Calculated properties

Crystal; Symmetry; System; Method; Remark; Result; observed
MnCr2; -; film with its surfaces parallel to the (0001) planes, about 12 Å thick ({111} on the underlying cubic axes), with W for the outermost Cr; PBEsol+DMFT; -; "max. long-lived d moment (PM state) 0.712 μ_B; maximum equal-time d-shell moment 2.101 μ_B; ratio of the quasiparticle effective mass to the band mass 1.422"; -
Fe6GeSi; P4/mmm; -; PBEsol+DMFT; -; "max. long-lived d moment (PM state) 1.473 μ_B; maximum equal-time d-shell moment 2.158 μ_B"; -
delafossite InAgO2; #166; Sb substitutional on Ag, 1 in 7; rev-vdW-DF2; -; total magnetization of the cell 1.926 μ_B; -
SnPb4S5(100) surface; #12; 12.0 Å film; r2SCAN+rVV10+SOC; -; theoretical VBM–CBM gap 0.97 eV; bulk Pb0.8Sn0.2S (alloy, Pnma): band gap = 1.22 eV (295 K, diffuse reflectance)
Cd7S6Se; #160; Te substitutional on S (site 2 of 6), 1 in 18; GAM; doubtful: it includes the strain energy of another functional's geometry; energy of substitution 0.63 eV; -
ZnIrMg6; #139; Cd substitutional on Zn, 1 in 9; HSE12s; -; density of electronic states g(E) within roughly 0.4 eV on either side of the Fermi level 0.261 states/eV per atom; -
GaRh2V; #139; -; HISS; -; "density of electronic states g(E) within roughly 0.2 eV on either side of the Fermi level 0.248 states/eV per atom; near-EF spin polarization 2.32 %; maximum atom-resolved spin moment 1.642 μ_B"; -
Ga3AlB3N7; R3m; -; GGA-PBEsol; -; "C13 110.4 GPa; C33 620.5 GPa; C44 115.0 GPa; ν_VRH 0.290; Vickers hardness HV from an empirical formula 17.36 GPa"; -
Mn3Hf2Ge; #194; -; r²SCAN; "doubtful; without LO-TO splitting"; highest phonon wavenumber at q = 0 (without LO–TO splitting) 345 cm^-1; -
AgNa2Cl3(001) surface; #139; 8.3 Å film; GGA-PBEsol; -; theoretical Eg^dir 3.423 eV; -
Hf2VN2; C2/m; -; r²SCAN; -; "density of electronic states g(E) within roughly 0.4 eV on either side of the Fermi level 0.409 states/eV per atom; Voigt–Reuss–Hill shear modulus 149.1 GPa; Hill-averaged Young's modulus 368.3 GPa; ν_VRH 0.235; speed of sound (longitudinal, polycrystalline) 6.092 km s⁻¹; shear sound speed (polycrystalline) 3.584 km s⁻¹"; -
Pt4S3Se5; #6; two-dimensional structure, 1 layer; HSE12s; doubtful; conduction band minimum below the vacuum level 4.25 eV; -
Hf2Mg3; #166; -; GGA-PBEsol; -; "C33 127.2 GPa; C44 19.12 GPa; ν_VRH 0.310; speed of sound (longitudinal, polycrystalline) 3.834 km s⁻¹; shear sound speed (polycrystalline) 2.012 km s⁻¹; Debye temperature derived from elastic moduli 238.4 K"; -
CaTeMoO6; #113; -; r2SCAN+rVV10; -; cell volume per atom 14.1 Å3/atom; -
BiGaNi2Hf2; #122; -; r2SCAN+rVV10; -; electron band mass 0.55 m₀; -
VTi; #129; Hf substitutional on Ti, 1 in 16; r²SCAN; -; density of electronic states g(E) within roughly 0.4 eV on either side of the Fermi level 1.467 states/eV per atom; -